vdW-DF2 predicts that Al3CoPd2 (space group P-3m1) has an enthalpy of formation of -0.65 eV per atom. GGA-PBEsol predicts that GaIrTiZn (space group F-43m) (in the MgTiIrGa lattice) has a theoretical band-gap energy of 0.27 eV. SOGGA predicts that FeInIrZr (space group F-43m) has a lowest Γ-point phonon frequency excluding acoustic modes (imaginary reported as negative) of 176.6 1/cm. r2SCAN0 gives CdInAsS (space group R3m) a theoretical lowest direct bandgap of 1.873 eV. HSE predicts that AgAuCd2Ga2Te6 (space group P1) has an enthalpy of formation of -0.42 eV per atom. HSE predicts that BaK2S2 (space group I4/mmm) has a density ρ of 3.091 g/cm^3, a mean nearest-neighbour distance of 3.159 Å, a unit-cell parameter a of 4.392 Å, a lattice parameter c of 15.58 Å and a ⟨d⟩ from the K site to its 4 NNs of 3.055 Å. GGA-PBEsol gives CSi2Sn (space group Fmm2) (-3% biaxial strain parallel to (010)) (remark: without LO-TO splitting) a highest Γ-point phonon frequency of 709 1/cm. In experiments on TiS2 (C2/m), the volume is 39.12 Å³/atom (diffraction). vdW-DF2 predicts that cubic TiS2 (space group Fd-3m) has a cell volume per atom of 21.1 Å^3/atom. r²SCAN gives Nb2Ru2Ta3V (space group Fmmm) a density ρ of 12.63 g/cm^3, a mean nearest-neighbour distance of 2.742 Å, a unit-cell parameter a of 6.348 Å, a lattice parameter b of 8.946 Å, a lattice parameter c of 9.090 Å and a mean interatomic distance between tantalum and its 8 nearest neighbouring atoms of 2.757 Å. GGA-PBEsol gives RbLuTe2 (space group R-3m) an enthalpy of formation of -1.31 eV per atom. GW (G₀W₀@HSE06) predicts that cesium hexafluoroiodate(V) (CsIF6) (space group R-3) has a theoretical band-gap energy of 7.41 eV. HSE predicts that ordered AgGaS1.5Se0.5 (space group C2) has a theoretical band-gap energy of 2.01 eV. GGA-PBEsol gives Sn2TeS3 (space group R-3m) an enthalpy of formation of -0.33 eV per atom. rVV10 gives ZrMoSe4 (space group P-6m2) a cell volume per atom of 23.7 Å^3/atom. PET-OMat-S (machine-learned potential) gives Mg4O7Zn3 (space group I4/mmm) (-4.5% biaxial strain parallel to (001)) a cell volume per atom of 9.5 Å^3/atom. GGA-PBEsol predicts that LuS4Ta (space group C2/c) (+1.5% uniaxial deformation along [001]) has a lowest Γ-point phonon frequency excluding acoustic modes (imaginary reported as negative) of 69.51 1/cm. HSE predicts that CdHg3S5Sn (space group R3m) has a theoretical lowest direct bandgap of 1.001 eV. r²SCAN gives AgAsCa (space group F-43m) (remark: without LO-TO splitting) a highest Γ-point phonon frequency of 194 1/cm. RPA@r2SCAN predicts that hafnium germanate (HfGeO4) (space group I-4m2) has an enthalpy of formation of -2.68 eV per atom. r²SCAN gives ordered In1.5Ga0.5Ge2O7 (space group R-3m) a cell volume per atom of 10.3 Å^3/atom. HSE predicts that ordered Hf0.5Ti0.5Al (space group P4/mmm) has a Debye temperature from elastic constants of 435.7 K. GGA-PBEsol predicts that ordered Cd0.25Zn0.75Se0.25Te0.25S0.5 (space group Amm2) has a cell volume per atom of 23.4 Å^3/atom. r²SCAN gives ordered ZnSi0.5Ge0.5P0.5As1.5 (space group P1) a low-frequency dielectric constant of 13.2. TPSS gives dititanium nitride (Ti2N) (space group R-3m) a density of states within about 0.2 eV of the Fermi energy of 0.836 states/eV per atom and a mean carrier speed at the Fermi energy of 2.917 10⁵ m/s. revPBE0 gives KNa2Au3SbP (space group R3m) a cell volume per atom of 26.3 Å^3/atom. WC gives Cu3InSb (space group P-6m2) a density of states within about 0.2 eV of the Fermi energy of 0.397 states/eV per atom. revTPSS gives half-Heusler RuTeZr (+2.4% uniaxial deformation along [111]) a cell volume per atom of 20.6 Å^3/atom. HSE gives LiZn2GaS4 (space group I-42m) a theoretical lowest direct bandgap of 3.739 eV. GGA-PBEsol predicts that HfPdCoSi2 (space group I-4m2) has a lowest Γ-point phonon frequency excluding acoustic modes (imaginary reported as negative) of 114.3 1/cm, a phonon-limited basal-plane resistivity at room temperature of 36.39 μΩ·cm, an e-ph resistivity at room temperature (I ∥ c) of 11.29 μΩ·cm, a λ of 0.328 and a 300 K electron mean free path of 6.988 nm. PBEsol+SOC gives PtSe6SnV (space group Cm) a net magnetic moment μ of 0.15 μ_B/atom. r²SCAN gives MoNTa (space group P4/nmm) (in the ZrTaN lattice) a mean nearest-neighbour distance of 2.102 Å and a ⟨d⟩ from the Mo site to its 5 NNs of 2.340 Å. r²SCAN predicts that Al2Hf6Pt (space group P-62m) (-3% biaxial strain parallel to (11-20)) has a lowest Γ-point phonon frequency excluding acoustic modes (imaginary reported as negative) of 81.29 1/cm.